DFT results

PbSnSeTe [No. 160], under biaxial strain of -3.6% in the (0001) plane
functional: PBEsol
V/N: 28.7 Å³/atom

YCo2Ge2 [No. 139]
functional: LDA
V/N: 14.8 Å³/atom

Sc2GeSiO7 [Cm]
functional: PBEsol
V/N: 11.9 Å³/atom

A15 Nb3Al
functional: r2SCAN
V/N: 17.4 Å³/atom

Zn3P2 [No. 224], 12 GPa
functional: PBE
V/N: 16.4 Å³/atom
measured: Zn3P2 (P42/nmc) at ambient pressure: volume 18.59 Å³/atom (diffraction)

AuBiTe2O8 [No. 3]
functional: PBEsol
V/N: 15.2 Å³/atom

AgSe3 [Im-3m]
functional: PBEsol
V/N: 20.4 Å³/atom

AlB3P4 [No. 44]
functional: PET-MAD-S 1.6+D3(BJ) (machine-learned potential)
remark: doubtful: it relaxed to a cell whose proportions differ from the given one's by over 8%
V/N: 18.8 Å³/atom

rock-salt SnTe [Fm-3m]
functional: optB88-vdW
V/N: 33.0 Å³/atom
measured: volume 31.55 Å³/atom (diffraction)

MgPt [No. 198], under biaxial strain of -0.5% in the (001) plane
functional: PBE
V/N: 16.4 Å³/atom

2H-ZnSe
functional: CHGNet 0.3.0 (machine-learned potential)
V/N: 23.7 Å³/atom
measured: volume 22.39 Å³/atom (diffraction)

ZrSi5Ge6 [No. 156]
functional: PET-MAD-S 1.6 (machine-learned potential)
V/N: 22.5 Å³/atom

Ge2InSbSe5 [No. 160]
functional: LDA
V/N: 23.6 Å³/atom

Al2TeS [No. 69]
functional: PBEsol
V/N: 23.6 Å³/atom

MnNiP [No. 189]
functional: PBEsol
V/N: 10.9 Å³/atom

GaN
functional: GFN1-xTB (tight binding)
V/N: 13.0 Å³/atom
measured: volume 11.52 Å³/atom (diffraction)